Computed values

Formula & Space group & Case & Theory & Result & measured \\
\hline
cubic Laves phase Co₂Y & Fd3̄m, cubic & - & PBEsol & volume per atom 14.6 A^3/atom & volume 15.65 Å³/atom (diffraction) \\
Sc8Te3Se9 & C2 & +4.5% biaxial strain in the (010) plane & MACE-MPA-0 (machine-learned potential) & volume per atom 27.8 A^3/atom & - \\
rhombohedral intermetallic Pt₂Ga₅ & R3̄m, rhombohedral & - & PET-OMAD-S (machine-learned potential) & formation energy from the elements -0.46 eV atom⁻¹ & - \\
trigonal hafnium titanium tin sulfide HfTiSnS₆ & P3m1, trigonal & - & HSE06 & computed lowest direct bandgap 1.488 eV & - \\